DFT results

At the DFT-HSE06 level, alpha-ZnP2 (P43212) (+2% biaxial strain in the (001) plane) shows a computed energy gap of 2.12 eV. In the lab, unstrained ZnP2 (P41212) shows a band gap of 2.18 eV (single crystal, 293 K).
At the DFT-PBEsol level, the rubidium palladium fluoride Rb2PdF5 (P4/mmm) (at 7.5 GPa) shows a cell volume per atom of 15.5 Å³ per atom.